Simulation summary

Calculations on monoclinic NiAl$_{2}$ in No. 12 with EAM (force field) yield a volume of 13 Å^3/atom.
Calculations on hexagonal ordered Rb$_{0.5}$Li$_{0.5}$Te in No. 194 with DFT-PBEsol yield a volume of 37 Å^3/atom.
With DFT-PBE, we obtain for tetragonal Rb$_{2}$NaBiCl$_{6}$ in No. 123 a volume of 34 Å^3/atom.
With PET-OMat-S (machine-learned potential), we obtain for monoclinic BiP$_{6}$ in No. 12 (+0.5% uniaxial strain along [001]) a volume of 20 Å^3/atom.
In experiments on unstrained BaTiO3 (Pm-3m), the volume is 13.61 Å³/atom (diffraction). Calculations on cubic perovskite BaTiO$_{3}$ (-0.5% uniaxial strain along [110]) with PET-MAD-S 1.6 (machine-learned potential) yield a volume of 13 Å^3/atom.
With GFN1-xTB (tight binding), we obtain for Ge3Si2C in P3m1 a volume of 20 Å^3/atom.
Experimentally, Sn (I41/amd) has a volume of 27.05 Å³/atom (diffraction). With DFT-PBE, we obtain for hexagonal diamond Sn a volume of 37 Å^3/atom.
With PBE+D3(BJ), we obtain for hexagonal ZrSSe in No. 186 a volume of 23 Å^3/atom.
With DFT (LDA), we obtain for cubic LiYCu$_{4}$ in No. 216 (-0.75% uniaxial strain along [110]) a volume of 14 Å^3/atom.
With rev-vdW-DF2, we obtain for orthorhombic NiZnN$_{2}$Cl$_{2}$ in No. 38 a volume of 15 Å^3/atom.
With PET-OMat-S (machine-learned potential), we obtain for monoclinic RbYAl$_{8}$ in No. 12 (+1.5% biaxial strain in the (010) plane) a volume of 22 Å^3/atom.
With SevenNet-0 (machine-learned potential), we obtain for rhombohedral ordered Ge$_{0.9}$Si$_{0.1}$ in No. 160 (-1.5% biaxial strain in the (0001) plane) a volume of 23 Å^3/atom.
Experimentally, Ir (Fm-3m) at ambient pressure has a volume of 14.15 Å³/atom (diffraction). Calculations on face-centered cubic Ir (at 3 GPa) with DFT-PBE yield a volume of 14 Å^3/atom.
Calculations on Sn2CGe in P-4m2 with PET-OMat-S (machine-learned potential) yield a volume of 23 Å^3/atom.
Calculations on monoclinic SnZnO$_{2}$ in No. 8 (at 12 GPa) with DFT-PBEsol yield a volume of 13 Å^3/atom.
Calculations on tetragonal ordered Na$_{0.5}$Li$_{0.5}$H in No. 123 (-1% biaxial strain in the (001) plane) with PBE+D3(BJ) yield a volume of 10 Å^3/atom.
Experiment gives CaSnO3 (R-3) at ambient pressure a volume of 13.29 Å³/atom (diffraction). Calculations on CaSnO3 in R-3 (at 3 GPa) with DFT-PBEsol yield a volume of 13 Å^3/atom.
With MACE-MPA-0 (machine-learned potential), we obtain for Bi2RuScO6 in R3, rhombohedral a volume of 14 Å^3/atom.
With MACE-MPA-0 (machine-learned potential), we obtain for orthorhombic Pd$_{3}$Ag$_{3}$Sn$_{2}$ in No. 25 (+1% biaxial strain in the (001) plane) a volume of 18 Å^3/atom.
Calculations on Pb2SSe in Pmm2 with SevenNet-0 (machine-learned potential) yield a volume of 29 Å^3/atom.
With DFT-PBEsol, we obtain for SrCa3Si8 in C222 a volume of 21 Å^3/atom.
Calculations on tetragonal Pb$_{3}$Zn$_{3}$S$_{2}$Se$_{4}$ in No. 99 with DFT-r2SCAN yield a volume of 24 Å^3/atom.
With SCAN, we obtain for trigonal MgPbN$_{2}$ in No. 156 (at 12 GPa) a volume of 14 Å^3/atom.
Calculations on tetragonal ordered Ge$_{0.5}$Sn$_{2.5}$N$_{4}$ in No. 82 with DFT-PBE yield a volume of 15 Å^3/atom.